GGA-PBEsol run on ordered RuGe₀.₅Si₀.₅ [#4] finished: theoretical band gap = 0.15 eV; vs measured: RuGe0.5Si0.5 (alloy, P213): band gap 0.2 eV (electrical transport)
revPBE run on ordered PtIn₁.₅Ga₀.₅ [#115], at 1.5 GPa finished: theoretical band gap = 0.00 eV
LAK run on Li2O [Fm-3m], +2% biaxial strain in the (111) plane, other dimensions held (remark: doubtful; without LO-TO splitting) finished: highest zone-center phonon = 473 cm⁻¹; vs measured: unstrained Li2O (antifluorite, Fm-3m): highest zone-centre phonon 520 cm⁻¹ (powder, Raman spectroscopy)
PBE+D3(BJ) run on α-magnesium chloride, at 2 GPa finished: lowest optical phonon at the zone centre (negative if imaginary) = 166.5 cm⁻¹, mean electronic relative permittivity = 3.023, long-wavelength refractive index (mean over directions) = 1.739, birefringence (extraordinary less ordinary index) = -0.047; vs measured: MgCl2 (R-3m) at ambient pressure: refractive index 1.675 (at 589 nm)
PET-MAD-S 1.6 (machine-learned potential) run on ordered W₀.₅Mo₀.₅Ge₀.₅Si₁.₅ [#6] finished: shear modulus (Hill average) = 168.8 GPa, Young's modulus (Hill average) = 389.8 GPa
GGA-PBEsol run on NiCu₃ [#65] finished: density = 9.333 g/cm³, mean distance to the nearest neighbour = 2.498 Å, lattice constant a = 5.028 Å, lattice constant b = 7.017 Å, lattice constant c = 2.515 Å, mean distance from the Ni site to its 12 nearest neighbours = 2.503 Å
SevenNet-l3i5 (machine-learned potential) run on ordered Na₀.₅Li₀.₅TaO₃ [#146] finished: bulk modulus = 104 GPa
rVV10 run on cobalt phosphorus trisulfide [#5] (remark: not the ground state; doubtful) finished: density of states within about 0.2 eV of the Fermi level = 0.563 states/eV per atom, largest spin moment on one atom = 0.659 μB; vs measured: CoPS3 (C2/m): ordered moment 3.36 μB (for Co, at 4 K, by neutron diffraction, on a single crystal)
GGA-PBE run on In₃Ga₃PSb₅ [#8] finished: lattice constant a = 14.76 Å, lattice constant b = 4.459 Å, lattice constant c = 12.64 Å, density = 5.263 g/cm³, mean distance to the nearest neighbour = 2.642 Å, β of the conventional cell = 115.2 °
r²SCAN run on Tl5Cl9 [R-3c], at 6 GPa finished: electron effective mass = 0.36 electron masses
revPBE run on ordered AgTa₀.₅Nb₀.₅O₃ [#83] finished: electron effective mass = 0.42 electron masses
HSE run on vanadium(III) bromide, two-dimensional structure, in-plane ε_xx = ε_yy = +0.5% finished: ionization energy = 7.23 eV
PET-OMat-S (machine-learned potential) run on AgNiP [#62] finished: lowest optical phonon at the zone centre (negative if imaginary) = 48.45 cm⁻¹
GGA-PBE run on MnCoNi₆ [#123] finished: magnetic moment = 1.09 μB per atom
PET-MAD-S 1.6 (machine-learned potential) run on B2 CdY finished: volume = 26.1 Å³ per atom; vs measured: volume 25.72 Å³/atom (diffraction)
optB88-vdW run on In₃PAsSb [#8], +0.75% equibiaxial strain in (001) finished: volume = 31.3 Å³ per atom
GGA-PBE run on Y3Fe3Ge2Si [P63/mmc] finished: theoretical gap between filled and empty bands at the mesh's k-points, which can be wider than the band gap (0 if under 0.1 eV) = 0.00 eV
MACE-MPA-0 (machine-learned potential) run on ZnSn₂GeO₄ [#8], under biaxial strain of +2.4% in the (100) plane, other dimensions fixed finished: energy relative to the unstrained cell = 7.973 meV/atom, mean in-plane stress, positive in tension = 2.976 GPa
GGA-PBEsol run on ordered TlGaSe₀.₅Te₁.₅ [#42], +1.5% axial strain along [100] at fixed cross-section finished: mean distance to the nearest neighbour = 2.766 Å, shortest distance from Tl to its first shell of neighbours = 3.380 Å, longest distance from Tl to its first shell of neighbours = 3.526 Å
GGA-PBE run on HFeSe₂ [#58], under biaxial strain of +2% in the (001) plane, other dimensions fixed finished: magnetic moment = 0.27 μB per atom
GGA-PBE run on ordered Cd₀.₅Hg₀.₅InAlO₄ [#6] finished: shortest distance from In to its first shell of neighbours = 2.181 Å, longest distance from In to its first shell of neighbours = 2.249 Å
GGA-PBE run on lead(II) bromide [#136] (remark: doubtful) finished: electron effective mass = 0.31 electron masses
GGA-PBE run on 211 MAX phase Nb₂AlC, +1.6% equibiaxial strain in (11-20) finished: density of states within about 0.2 eV of the Fermi level = 0.411 states/eV per atom
GGA-PBE run on Cs2Ge2Cl3Br3 [Cm], at 0.5 GPa finished: theoretical smallest direct gap = 1.162 eV
optB88-vdW run on merenskyite (palladium ditelluride), strained +1.12% in shear between [1-100] and [0001] (remark: without LO-TO splitting) finished: highest zone-center phonon = 176 cm⁻¹
GGA-PBEsol run on ordered In₀.₅Ga₀.₅Te, two-dimensional structure (remark: doubtful) finished: electron affinity = 3.94 eV
non-SCC DFTB+LJ (tight binding) run on h-boron nitride [#194], +1% equibiaxial strain in (0001) finished: theoretical band gap = 3.38 eV; vs measured: unstrained BN (hexagonal, P63/mmc): band gap 5.9 eV (direct)
GGA-PBEsol run on ordered CdS₀.₅Se₀.₅ [#115], under biaxial strain of +4.5% in the (001) plane, other dimensions fixed (remark: doubtful) finished: energy relative to the unstrained cell = 34.13 meV/atom
MS2 run on Y₂Sc₂GaN₅ [#160], -2% equibiaxial strain in (0001) finished: electron effective mass = 0.29 electron masses
r²SCAN run on ordered Ta₀.₅Nb₀.₅N [#38], +1% axial strain along [100] at fixed cross-section finished: density of states within about 0.4 eV of the Fermi level = 0.156 states/eV per atom, energy relative to the unstrained cell = 2.106 meV/atom, uniaxial stress, positive in tension = 6.687 GPa
GGA-PBE run on Pb₂ZrSnO₆ [#99] finished: formation energy = -1.95 eV per atom
rigid-ion Morse (force field) run on SnGeSi2O8 [P1], -0.5% biaxial strain in the (001) plane finished: energy relative to the unstrained cell = 0.042 meV/atom, mean in-plane stress, positive in tension = -0.074 GPa